DFT-PBEsol predicts that C4 Hf1 Nb1 V2 (Pmm2) has a Θ_D (elastic) of 723.0 K.
DFT-HSE06 gives Al1 C2 Ta1 (P4/mmm) (with the lattice vectors of HfAlC2) (remark: without LO-TO splitting) a highest phonon wavenumber at q = 0 (without LO–TO splitting) of 567 1/cm.
DFT (LDA) gives Br2 I2 Mo1 O1 (C2/m) (biaxially strained by +1.5% in the (001) plane) a cell volume per atom of 26.4 A^3/atom.
HSE06+D3(BJ) gives S1 Te1 W1 (P-3m1) a computed direct band gap of 1.945 eV.
HSE12 gives Ag1 Cs1 F6 Hf1 (P312) a lowest optical-branch frequency at the BZ center (negative for an imaginary mode) of 34.38 1/cm.
DFT-PBEsol predicts that LaHf2Ni (P4/mmm) has a lowest optical-branch frequency at the BZ center (negative for an imaginary mode) of 52.01 1/cm.
r²SCANh predicts that As1 Cu1 Na2 (Cmcm) (uniaxial strain ε = -2% along [001]) has a computed direct band gap of 1.601 eV, a ΔE vs. the undeformed cell of 1.436 meV/atom and a uniaxial stress (tension positive) of -1.136 GPa.
DFT-HSE06 predicts that ordered HgS0.75Se0.25 (I4/mmm) (with the lattice vectors of Cd4S3Se) has a N(E) within ~0.2 eV of E_F of 0.335 states/eV per atom.
DFT (LDA) predicts that MgCd3O4 (I4/mmm) has a cell volume per atom of 11.9 A^3/atom.
TASK predicts that ordered Na0.5Li0.5InSe2 (I-4) has a conduction-band effective mass of 0.39 m₀.
DFT-PBEsol gives Ba2 O6 Sr1 W1 (Fm-3m) a computed band gap of 2.78 eV.
DFT-r2SCAN predicts that Cs2PbZn2S4 (C2/m) has a static dielectric constant of 17.1.
optB88-vdW predicts that Al2 Au1 Nb1 (P4/mmm) ((100)-plane biaxial strain: +2%, cell clamped out of plane) has a N(E) within ~0.2 eV of E_F of 0.342 states/eV per atom, a mean magnitude of the group velocity on the Fermi surface of 4.788 10⁵ m/s, a ΔE vs. the undeformed cell of 11.67 meV/atom and an average in-plane stress (tensile positive) of 5.603 GPa.
DD-RSH-CAM gives Ga1 H1 Rb1 Sb1 (P3m1) a computed direct band gap of 1.365 eV.
DFT-HSE06 predicts that KLi2SbS4 (I-42m) (+3% shear strain between [110] and [001]) has a computed band gap of 3.29 eV.
DFT-HSE06 gives Ag1 Lu1 Pd2 (P4/mmm) (with the lattice vectors of ScPd2Ag) a computed band gap of 0.00 eV.
DFT-r2SCAN gives N6 Nb1 Ru2 Zr3 (P3m1) a N(E) within ~0.4 eV of E_F of 0.233 states/eV per atom.
DFT-PBEsol predicts that Ni3 Si3 Ti2 Zr1 (P3m1) (biaxially strained by -1.5% in the (0001) plane) has a ΔE vs. the undeformed cell of 6.919 meV/atom and an average in-plane stress (tensile positive) of -5.138 GPa.
DFT-PBEsol gives D0a NbNi3 (uniaxial strain ε = +2% along [010]) (remark: without LO-TO splitting) a highest phonon wavenumber at q = 0 (without LO–TO splitting) of 268 1/cm.
DFT-PBEsol gives Rb1 S2 Y1 (P63/mmc) (biaxially strained by +1.5% in the (10-10) plane) (remark: without LO-TO splitting) a highest phonon wavenumber at q = 0 (without LO–TO splitting) of 303 1/cm.
DFT-PBEsol predicts that alpha-elemental tin (Fd-3m) (remark: without LO-TO splitting) has a highest phonon wavenumber at q = 0 (without LO–TO splitting) of 183 1/cm. In the lab, Sn (alpha-Sn, diamond structure, Fd-3m) shows a highest zone-centre phonon of 197 cm⁻¹ (film, Raman spectroscopy).
DFT-r2SCAN gives Ag1 Cu2 In1 (Ama2) a computed band gap of 0.00 eV.
DFT-PBEsol predicts that ordered InPSTe0.5Se2.5 (P1) has a hole effective mass (harmonic mean over directions) of 0.685 m₀, a G_VRH of 10.86 GPa, a VRH Young's modulus of 27.58 GPa, a maximum zone-centre phonon frequency ω_max of the modelled cell of 519.2 1/cm, an E_mix (ref. InPSSe3 and InPSTe3, both P1) of 5.879 meV/atom and a polycrystalline Poisson's ratio ν (Hill average) of 0.270.
DFT-PBEsol gives Au4 Cd3 Ga1 Mg4 (P-43m) a cell volume per atom of 21.4 A^3/atom.
DFT-r2SCAN gives Mg1 Pt1 (P4/mmm) (remark: doubtful) a mean magnitude of the group velocity on the Fermi surface of 11.09 10⁵ m/s.
HISS predicts that ordered In0.25Al0.75Sb0.75As0.25 (P3m1) has a computed band gap of 0.62 eV.
DFT-HSE06 predicts that Al1 Ga1 P3 Tl1 (P3m1) has a computed direct band gap of 1.340 eV.
PET-OMAD-S (machine-learned potential) predicts that Ba2 Cl1 N2 (C2/c) has a cell volume per atom of 22.8 A^3/atom.
DFT-r2SCAN predicts that F8 La1 Sr1 Y1 (C2) has an E_form of -4.38 eV/atom.
DFT-r2SCAN gives PdV (Pm-3m) a theoretical density of 8.719 g/cm^3, an average nearest-neighbor distance of 2.690 angstrom, a cell parameter a of 3.106 angstrom and an average Pd-site bond length (8 nearest neighbors) of 2.690 angstrom.
PET-MAD-S 1.6 (machine-learned potential) predicts that SrLaIr (P3m1) has a bulk modulus B of 28 GPa.
optB88-vdW gives Ag1 Cu1 In2 (Amm2) (remark: doubtful) a mean magnitude of the group velocity on the Fermi surface of 11.29 10⁵ m/s.